## MnCl2 (Fm-3m)
DFT-LDA results
remark: not the ground state
net spin moment: 1.67 μB per atom

## AgNi (R-3m)
r2SCAN meta-GGA results
net spin moment: 0.27 μB per atom

## CeHg2In3Rh (P-4m2)
DFT (PBEsol) results
net spin moment: 0.10 μB per atom

## FeO2Pb (P4/mmm)
DFT (PBEsol) results
net spin moment: 0.96 μB per atom

## Li3VO3 (Fmm2)
r2SCAN meta-GGA results
net spin moment: 0.07 μB per atom

## Co2PdPt (Pmmm)
DFT (PBEsol) results
net spin moment: 1.10 μB per atom

## CoCuNi (P3m1), lattice fixed to that of CoPdNi
optB88-vdW results
net spin moment: 0.74 μB per atom

## CoNi2PtRu4 (P4/mmm)
DFT (PBE) results
net spin moment: 0.34 μB per atom

## Cu2NiSe3 (P-6m2), at 4.5 GPa
r2SCAN meta-GGA results
remark: doubtful
net spin moment: 0.16 μB per atom

## Co2Zn2Ta2O9 (P-3c1)
r2SCAN meta-GGA results
net spin moment: 0.00 μB per atom

## Ag2AlCo (P3m1), at 10 GPa
r2SCAN meta-GGA results
net spin moment: 0.38 μB per atom

## FeS2TaTe2 (P-6m2)
DFT (PBE) results
net spin moment: 0.26 μB per atom

## Mn5O12SbV2 (C2/m)
r2SCAN meta-GGA results
net spin moment: 1.20 μB per atom

## Au7Fe (I4/mmm), uniaxial [110] strain of +2%
DFT-LDA results
net spin moment: 0.00 μB per atom

## CsCl-type FeV
r2SCAN meta-GGA results
remark: doubtful
net spin moment: 0.38 μB per atom
experiment: net moment = 0.41 μB/atom (roughly)

## MnNi6Pt (P4/mmm)
DFT-LDA results
net spin moment: 0.85 μB per atom

## erbium niobate (I-4m2), -2% (001) biaxial strain
DFT (PBEsol) results
net spin moment: 0.50 μB per atom

## CoFeNi2 (R3m), at 6 GPa
rSCAN results
net spin moment: 1.54 μB per atom

## MnP-type FeP (Pnma), -1.5% biaxial strain in the (001) plane
DFT (PBE) results
net spin moment: 0.00 μB per atom

## MnPtO3 (R-3)
PBE+U results
net spin moment: 0.00 μB per atom

## TiNbI6 (Fm-3m), at 1 GPa
DFT-LDA results
net spin moment: 0.00 μB per atom

## spinel Mg2O4V, ferromagnetic (001) planes stacked antiferromagnetically
DFT-LDA results
net spin moment: 0.00 μB per atom

## AlCr4S8 (F-43m), lattice fixed to that of Mo4AlS8
WC results
net spin moment: 0.72 μB per atom

## CsCl-type CoSi (Pm-3m)
HSE06 hybrid DFT results
net spin moment: 0.48 μB per atom